Simulation summary

When VTiKBr$_{6}$ (C2/c) is calculated with r²SCAN + SOC, the spin part of the magnetisation is 0.17 T.
When NiCoMnGe (F$\bar{4}$3m) is calculated with r²SCAN + SOC, the spin part of the magnetisation is 1.44 T. Measurements on NiCoMnGe (alloy, Fm-3m) find a saturation moment per atom of 1.025 μB (5 K, magnetisation isotherm to 50 kOe).
When SnFeMnTi (F$\bar{4}$3m) is calculated with r²SCAN + SOC, the spin part of the magnetisation is 0.91 T.
When ScNi3 (Pm-3m) is calculated with r²SCAN + SOC, the spin part of the magnetisation is 0.15 T.